Q: What does DFT (PBEsol) give for orthorhombic AlPt2Ca2 in Immm, #71 (-1.5% uniaxial strain along [001])?
A: The mean atomic volume is 20.7 Å³/atom.

Q: What does PET-MAD-S 1.6 (machine-learned potential) give for monoclinic ZnN6 in C2, #5?
A: The mean atomic volume is 14.4 Å³/atom.

Task: estimate the MACE-MPA-0 (machine-learned potential) result for rhombohedral Al4Cu2Ti in R-3m, #166.
Answer: mean atomic volume 15.0 Å³/atom

Task: estimate the DFT (PBEsol) result for Cs3Na3Bi2 in P3m1.
Answer: mean atomic volume 43.6 Å³/atom

Q: What does hybrid DFT (HSE06) give for orthorhombic AlGa4As2Sb3 in Imm2, #44 (-2% biaxial strain in the (100) plane)?
A: The mean atomic volume is 25.6 Å³/atom.

Q: What does HSE06+D3 give for monoclinic C3H9ClSi in P2_1/m, #11 (at 1.5 GPa)?
A: The mean atomic volume is 9.8 Å³/atom.
Experiment gives C3H9ClSi (P21/m) at ambient pressure a volume of 11.72 Å³/atom (157 K, diffraction).

Task: estimate the DFT (PBEsol) result for trigonal IrKO2 in P-3m1, #164.
Answer: mean atomic volume 13.2 Å³/atom

Task: estimate the PET-OMat-S (machine-learned potential) result for tetragonal PbGe3 in P-4m2, #115 (-1% biaxial strain in the (110) plane).
Answer: mean atomic volume 28.2 Å³/atom

Q: What does HISS give for Ti2Nb2Cu3 in P3m1?
A: The mean atomic volume is 14.9 Å³/atom.

Task: estimate the DFT (PBEsol) result for MnCo2Al in Fm-3m (+0.8% biaxial strain in the (110) plane).
Answer: mean atomic volume 11.2 Å³/atom

Task: estimate the AM05 result for BaAs3 in C2/m (+2% uniaxial strain along [001]).
Answer: mean atomic volume 27.9 Å³/atom

Q: What does MS-PBEl give for hexagonal NiPd5 in P-62m, #189?
A: The mean atomic volume is 14.3 Å³/atom.

Task: estimate the DFT (PBEsol) result for Eu2AgAuAs2 in P-6m2 (+3% uniaxial strain along [1-100]).
Answer: mean atomic volume 22.5 Å³/atom

Q: What does DFT (r2SCAN) give for hexagonal PbCdLa in P6_3mc, #186?
A: The mean atomic volume is 28.9 Å³/atom.

Q: What does vdW-DF-C09 give for Ba2LaTaO6 in R-3?
A: The mean atomic volume is 16.0 Å³/atom.

Q: What does AM05 give for tetragonal TiZrHfSiS8 in I-4, #82?
A: The mean atomic volume is 18.7 Å³/atom.

Q: What does SCAN give for Mg4RhAu in Cmmm?
A: The mean atomic volume is 17.3 Å³/atom.

Task: estimate the DFT (PBEsol) result for orthorhombic Zn3GeS2Se2 in Cmmm, #65.
Answer: mean atomic volume 17.8 Å³/atom

Q: What does SCAN give for tetragonal HgAu2GeS4 in I-42m, #121?
A: The mean atomic volume is 22.4 Å³/atom.

Task: estimate the DFT (r2SCAN) result for orthorhombic ZnZr3P in Cmcm, #63 (remark: doubtful: it relaxed to a cell whose proportions differ from the given one's by over 8%).
Answer: mean atomic volume 20.2 Å³/atom

Task: estimate the DFT (PBEsol) result for tetragonal WCaO4 in I4_1/a, #88 (+2% biaxial strain in the (100) plane).
Answer: mean atomic volume 13.1 Å³/atom
When unstrained WCaO4 (I41/a) is measured, the volume is 13.03 Å³/atom (diffraction).

Q: What does PET-MAD-S 1.6 (machine-learned potential) give for trigonal NbSi2O6 in P-31m, #162 (+0.75% uniaxial strain along [0001])?
A: The mean atomic volume is 9.1 Å³/atom.

Task: estimate the PET-OMAD-S (machine-learned potential) result for trigonal Al3GaAsSb3 in P3m1, #156 (+2% biaxial strain in the (10-10) plane).
Answer: mean atomic volume 28.3 Å³/atom

Q: What does PET-OMAD-S (machine-learned potential) give for tetragonal Be2GeSiAs4 in I-4, #82?
A: The mean atomic volume is 19.2 Å³/atom.